Benchmark for C4H9Cl2F3O3PSSb (P21/c)

Volume: lab: 13.84 Å³/atom (193 K, diffraction) | calculated: SevenNet-l3i5+D3(BJ) (machine-learned potential) 13.32 Å³/atom; rVV10 13.3 Å³/atom; r2SCAN+D3(BJ) 13.28 Å³/atom